DFT results

Q: What does HSE06 give for CsLiTeBr4Cl2 [C2]?
A: The theoretical band-gap energy is 3.42 eV.

Q: What does LDA give for CF$_3$I [Cmce]?
A: The cell volume per atom is 18.0 A^3/atom.

Q: What does rVV10 give for C$_2$H$_4$O$_2$ [Pna2$_1$]?
A: The cell volume per atom is 8.9 A^3/atom.

Task: estimate the PBEsol result for ordered MnSb$_{0.5}$As$_{0.25}$P$_{0.25}$ [P-3m1].
Answer: C$_{13}$ 97.28 GPa, C$_{33}$ 101.9 GPa, C$_{44}$ 78.95 GPa, largest single-site spin moment (m$_{max}$) 2.752 μB, VRH Poisson's ratio 0.356 and polycrystalline longitudinal sound velocity 4.344 km s⁻¹

Q: What does HSE06 give for YRu$_2$Cd$_3$ [P6/mmm] (pressure: 20 GPa)?
A: The DOS within ~0.2 eV of E$_F$ is 0.673 states/eV per atom.

Q: What does vdW-DF2 give for Cs$_2$TlAlCl$_6$ [Fm-3m] (in the unit cell of Cs$_2$TlRhCl$_6$)?
A: The compression modulus is 30 GPa.

Task: estimate the PBEsol result for Nb$_6$C$_5$S [P-31m].
Answer: formation energy per atom -0.55 eV/atom

Q: What does rev-vdW-DF2 give for PbP [P-3m1]?
A: The cell volume per atom is 24.5 A^3/atom.

Task: estimate the LDA result for ordered NiSi$_{0.25}$Ge$_{0.75}$ [Pm] (under biaxial strain of +3% in the (010) plane).
Answer: theoretical band-gap energy 0.00 eV

Q: What does HSE06+D3(BJ) give for C17H22B10 [P-1] (remark: doubtful: the cell isn't fully relaxed)?
A: The cell volume per atom is 9.1 A^3/atom.
Experimentally, it has a volume of 9.63 Å³/atom (293 K, diffraction).

Q: What does PBEsol give for Pt$_4$CuAl$_3$ [P2/m]?
A: The compression modulus is 208 GPa.

Q: What does PBEsol give for Y2TaCo2 [Immm] (-3% biaxial strain in the (001) plane)?
A: The DOS within ~0.2 eV of E$_F$ is 0.932 states/eV per atom, the strain energy per atom is 26.89 meV/atom and the half-trace of the in-plane stress tensor (compression negative) is -7.959 GPa.

Task: estimate the HSE06 result for NaHCl2 [Pnnm] (+4.5% uniaxial strain along [010]) (remark: doubtful: two programs disagree under PBEsol).
Answer: unit cell dimension c 4.163 Å

Task: estimate the PBEsol result for MgCd [Pmma].
Answer: compression modulus 51 GPa

Task: estimate the SevenNet-l3i5 (machine-learned potential) result for V$_6$MnCo [Pm-3].
Answer: cell volume per atom 12.6 A^3/atom

Task: estimate the GW (G0W0 from r²SCAN) result for MgSnF$_6$ [R-3] (pressure: 10 GPa).
Answer: theoretical band-gap energy 9.97 eV

Task: estimate the LDA result for NiAu [R-3m].
Answer: formation energy per atom 0.24 eV/atom

Task: estimate the LDA result for TiRuRhTl [F-43m] (remark: without LO-TO splitting).
Answer: highest phonon wavenumber at q = 0 (without LO–TO splitting) 197 cm-1

Q: What does PET-OMat-S (machine-learned potential) give for FeNi$_4$Cu$_2$ [C2/m]?
A: The formation energy per atom is 0.00 eV/atom.

Q: What does r2SCAN give for MnNi$_6$Sn [P4/mmm]?
A: The DOS within ~0.2 eV of E$_F$ is 0.606 states/eV per atom, the degree of spin polarisation around E$_F$ is -34.56 % and the largest single-site spin moment (m$_{max}$) is 3.645 μB.

Q: What does PBEsol give for Ta$_2$FeCu [P4/mmm]?
A: The theoretical band-gap energy is 0.00 eV.

Q: What does r²SCAN+SOC give for Ba$_3$HfZr$_2$P$_6$ [C2/m]?
A: The cell volume per atom is 24.9 A^3/atom.

Task: estimate the PET-OMat-S+D3(BJ) (machine-learned potential) result for montroydite (HgO) (+1.5% [100] uniaxial strain).
Answer: cell volume per atom 17.0 A^3/atom
In experiments on unstrained HgO (Pnma), the volume is 16.07 Å³/atom (diffraction).

Task: estimate the LDA result for CdTe ([001], [110] shear strain component = +4.5%).
Answer: strain energy per atom 4.586 meV/atom and shear stress τ 1.002 GPa

Task: estimate the PBEsol result for Zr$_3$CrAl$_2$C$_2$ [P3m1].
Answer: cell volume per atom 15.4 A^3/atom

Task: estimate the optB88-vdW result for BaSrGe4O6 [Amm2].
Answer: harmonic average of the effective mass of holes over crystal directions 0.465 m_e

Q: What does HSE06 give for Au$_3$PS$_4$ [I-42m]?
A: The theoretical smallest valence-to-conduction band gap at the same k-point is 0.984 eV.

Q: What does PET-OMAD-S (machine-learned potential) give for LiAl$_2$B$_6$ [P6/mmm]?
A: The formation energy per atom is -0.14 eV/atom.

Q: What does PBEsol give for Pt$_5$Cu$_2$Ni [R-3m]?
A: The formation energy per atom is 0.01 eV/atom.

Task: estimate the AM05 result for Mo [Im-3m] (+2.4% uniaxial strain along [001], other dimensions held).
Answer: DOS within ~0.2 eV of E$_F$ 0.625 states/eV per atom, average band velocity magnitude at E$_F$ 7.843 10⁵ m/s and tension-positive uniaxial stress 11.32 GPa

Task: estimate the HSE06 result for Ni8Zn [I4/mmm] (+1% uniaxial strain along [110]).
Answer: net magnetization 0.61 Bohr magnetons per atom

Task: estimate the PBEsol result for Sr$_3$BiO$_6$ [R-3] (-0.5% [0001] uniaxial strain) (remark: doubtful: the average over energy may be far from the value at the Fermi level itself, and can even change the other way).
Answer: DOS within ~0.2 eV of E$_F$ 1.152 states/eV per atom